Simulation summary

crystal & symmetry & system & experimental value & method & remark & result \\
\hline
CdGe4Ni3O8 & Pm & - & - & r2SCAN+rVV10 & not the ground state & mean density of states in a window of roughly ±0.4 eV centred on EF 0.128 states/eV per atom; DOS spin polarization near EF -81.47 %; maximum local spin moment 1.617 Bohr magnetons \\
hafnium zirconium tungsten carbide HfZr2WC4 & Cm & +1% uniaxial strain along [001], other dimensions held & - & DFT-PBE & - & mean density of states in a window of roughly ±0.2 eV centred on EF 0.296 states/eV per atom \\
iron diarsenide & Pnnm & - & volume = 15.19 Å³/atom (diffraction) & vdW-DF-cx+U & - & cell volume per atom 14.9 Å³/atom \\
Cu2PdSn & P21/m & +0.5% biaxial strain in the (001) plane & - & DFT-PBEsol & - & cell volume per atom 14.6 Å³/atom \\
hexagonal molybdenum phosphide & - & at 10 GPa & - & WC & - & mean density of states in a window of roughly ±0.2 eV centred on EF 0.372 states/eV per atom; mean Fermi speed 6.452 10⁵ m/s \\
titanium iron iodide TiFeI6 & R3 & - & - & rVV10 & - & maximum local spin moment 3.383 Bohr magnetons \\
Cs2LiInCl6 & R-3m & +0.8% biaxial strain in the (0001) plane & unstrained Cs2LiInCl6 (R-3m): volume = 28.02 Å³/atom (diffraction) & DFT-PBEsol & - & cell volume per atom 27.7 Å³/atom \\
strontium titanium manganese oxide Sr2TiMnO6 & Fm-3m & +2.4% biaxial strain in the (001) plane, other dimensions held & - & DFT (LDA) & - & maximum local spin moment 2.532 Bohr magnetons; mean in-plane stress σ∥ (positive = tensile) 10.45 GPa \\
ordered Sn0.75Si0.25O2 & Cmmm & at 5 GPa & - & hybrid DFT (HSE06) & - & theoretical Eg (direct) 3.115 eV \\
gallium aluminum phosphide Ga5AlP6 & Cm & +0.75% shear strain between [001] and [010] & - & DFT-PBE & doubtful & electron effective mass m* 0.16 m_0 \\
Sb4S3Se3 & Pm & - & - & r2SCAN+D3(BJ) & - & mh* (harmonic average over directions) 0.885 m_0 \\
C2GeTi3 MAX phase & - & +0.75% biaxial strain in the (0001) plane & - & DFT-PBE & - & mean density of states in a window of roughly ±0.4 eV centred on EF 0.306 states/eV per atom \\
bcc potassium metal & - & - & C44 = 1.9 GPa (bcc, 298 K), Poisson's ratio = 0.35 (bcc, 298 K, annealed) & DFT (r2SCAN) & - & stiffness matrix element C44 2.68 GPa; Hill-averaged Poisson ratio 0.335 \\
As2Ga7N2P3 & Cm & - & - & SevenNet-0 (machine-learned potential) & without LO-TO splitting & highest optical phonon frequency at Γ 367 cm-1 \\
ZnTe & F-43m & +3.6% biaxial strain in the (001) plane & unstrained ZnTe (cubic, F-43m): band gap = 2.26 eV (300 K) & hybrid DFT (HSE06) & - & theoretical Eg (direct) 1.382 eV \\
ordered Sn0.2Si0.8 & Cm & -1% biaxial strain in the (010) plane & - & WC & - & theoretical Eg (direct) 0.460 eV \\